Computed values

InNi2AuSb in P3m1 by vdW-DF-cx → mean atomic volume 17 A^3/atom
C8H6Br4 in P-1, at 2 GPa by LDA → mean atomic volume 12 A^3/atom [experimental value: C8H6Br4 (P-1) at ambient pressure: volume = 14.70 Å³/atom (100 K, diffraction)]
RuPt9Mg2 in P4/mmm by HISS → calculated energy gap 0.0 eV
ordered CrGaSe0.5S2.5 in Cm, spins alternating (001) planes by HSEsol (remark: doubtful: it includes the strain energy of another functional's geometry) → ΔE vs. ferromagnetic start 8.31 meV per Cr atom
SnVTa2Se8 in P3m1, -3% uniaxial strain along [11-20], other dimensions held by optB88-vdW → magnetic moment 0.1 μ_B/atom
La2Rh3Zn in R-3m by vdW-DF3-opt1 → formation energy from the elements -0.7 eV per atom
Mn2GeCl6 in C2/m, on the lattice of Mn2GeBr6 by r2SCAN+rVV10 (remark: doubtful) → CBM effective mass 1.30 mₑ
TaTiVWS8 in P2/m by vdW-DF2 → DOS within ~0.4 eV of EF 0.541 states/eV per atom, spin polarization near EF 21.75 %, largest local spin magnetic moment μ_spin 1.408 Bohr magnetons